Simulation summary

When the (11-20) surface plane of ordered Ga0.5Al0.5BN2 (P3m1, no. 156) (7.2 Å thin film) is calculated with PBE0@PBE, the valence band maximum below the vacuum level is 6.30 eV. We ran PBE+D3(BJ) on the (0001) surface of α-Ga2O3 (R-3c) (6.8 Å film) and found that its valence band maximum below the vacuum level is 7.39 eV. We ran LDA+SOC on a sheet of β-GaSe (P63/mmc) (1 layer) and found that its valence band maximum below the vacuum level is 5.99 eV. Experimentally, GaSe (phase not stated) has an ionisation energy of 5.4 eV. When the (0001) surface plane of β-trisilicon tetranitride (7.3 Å thin film) is calculated with HSE06@PBE, the valence band maximum below the vacuum level is 6.69 eV. We ran GGA-PBEsol on the (11-20) surface plane of wurtzite magnesium monoxide (P63mc, no. 186) (9.9 Å thin film) and found that its valence band maximum below the vacuum level is 5.70 eV. As measured, MgO (Fm-3m) has an ionisation energy of 6.7 eV (MIES). We ran SCAN on a sheet of SnGeSSe3 (Pm) (2 layers) (remark: doubtful) and found that its valence band maximum below the vacuum level is 5.89 eV. When the (100) surface of GeSc2Se2Te2 (Imm2) (8.3 Å film) is calculated with GGA-PBE, the valence band maximum below the vacuum level is 4.37 eV. When the (10-10) surface plane of TiSiC2 (P63mc, no. 186) (11.2 Å thin film) is calculated with LDA, the valence band maximum below the vacuum level is 5.06 eV. When the (101) surface plane of bismuth oxysulphide (I4/mmm, no. 139) (3.7 Å thin film) is calculated with GGA-PBE, the valence band maximum below the vacuum level is 5.21 eV. We ran LDA on a nanosheet of WMo2Se6 (Cm, no. 8) (number of layers: 2) (remark: doubtful) and found that its valence band maximum below the vacuum level is 5.30 eV. When a nanosheet of WSSe (P-3m1, no. 164) (1L nanosheet) is calculated with GGA-PBE (remark: doubtful), the valence band maximum below the vacuum level is 5.77 eV. We ran HSE06@PBE on the (010) surface plane of ordered Ge0.5Si0.5O2 (P21/c, no. 14) (4.3 Å thin film) and found that its valence band maximum below the vacuum level is 10.04 eV. When a nanosheet of Ge2Sc2Se5 (P-3m1, no. 164) (number of layers: 2) is calculated with rev-vdW-DF2, the valence band maximum below the vacuum level is 5.95 eV. We ran LDA on a nanosheet of MnBi2S2Te2 (R3m, no. 160) (1L nanosheet) (remark: doubtful) and found that its valence band maximum below the vacuum level is 4.66 eV. We ran HSE06@PBE on the (010) surface of ZnWO4 (P2/c) (11.4 Å film) and found that its valence band maximum below the vacuum level is 8.50 eV. When the (100) surface plane of ordered Ga0.5Al0.5As (Pmn21, no. 31) (8.1 Å thin film) is calculated with GGA-PBE, the valence band maximum below the vacuum level is 5.17 eV. When the (11-20) surface plane of bismuth monophosphide (R3m, no. 160) (10.2 Å thin film) is calculated with SCAN, the valence band maximum below the vacuum level is 4.67 eV. We ran vdW-DF2 on the (001) surface of SiGe (Pmma) (11.2 Å film, hydrogen-capped) and found that its valence band maximum below the vacuum level is 5.19 eV. When the (11-20) surface plane of rosiaite-type lead metaantimonate (10.8 Å thin film) is calculated with GGA-PBE, the valence band maximum below the vacuum level is 7.21 eV. We ran PBE+D3(BJ) on a thin film exposing the (001) face of strontium monosulfide (approx. thickness 9 Å, Pb instead of the outermost Sr) and found that its valence band maximum below the vacuum level is 4.35 eV. We ran PBE+D3 on a nanosheet of 1T-stannic selenide (1L nanosheet) and found that its valence band maximum below the vacuum level is 6.07 eV. We ran r2SCAN+rVV10 on a nanosheet of antimony(III) sulfide (C2/m, no. 12) (number of layers: 2) and found that its valence band maximum below the vacuum level is 6.06 eV. We ran PBE+D4 on the (100) surface plane of ordered Cs0.5Rb0.5GaS2 (C2, no. 5) (10.6 Å thin film) and found that its valence band maximum below the vacuum level is 4.86 eV. When the (11-20) surface plane of ordered Hg0.5Cd0.5Se (P3m1, no. 156) (6.6 Å thin film) is calculated with GGA-PBE, the valence band maximum below the vacuum level is 5.70 eV. We ran LDA on the (11-20) surface plane of aluminium oxide (R3m, no. 160) (9.1 Å thin film) and found that its valence band maximum below the vacuum level is 7.06 eV. When a nanosheet of molysite (iron trichloride) (1L nanosheet) is calculated with r2SCAN+rVV10 (remark: not the ground state), the valence band maximum below the vacuum level is 7.88 eV. We ran LAK on the (110) surface plane of aluminium antimonide (8.8 Å thin film) and found that its valence band maximum below the vacuum level is 5.06 eV. Experiment gives it an ionisation energy of 5.22 eV ((110) face). When a thin film exposing the (001) face of indium orthotantalate (approx. thickness 8 Å, Se instead of the outermost O) is calculated with GGA-PBEsol, the valence band maximum below the vacuum level is 5.86 eV. When the (11-20) surface of BaSrO2 (R-3m) (9.6 Å film) is calculated with vdW-DF-cx, the valence band maximum below the vacuum level is 2.08 eV. When the (11-20) surface plane of ordered In0.25Ga0.25Al0.5P (P3m1, no. 156) (7.8 Å thin film) is calculated with GGA-PBEsol, the valence band maximum below the vacuum level is 5.64 eV. We ran GGA-PBEsol on the (110) surface plane of hafnium(IV) silicate (F-43m, no. 216) (11.6 Å thin film) and found that its valence band maximum below the vacuum level is 5.50 eV. When the (11-20) surface plane of ordered In0.6Ga0.4P0.8As0.2 (R3m, no. 160) (8.2 Å thin film) is calculated with GGA-PBE, the valence band maximum below the vacuum level is 5.19 eV.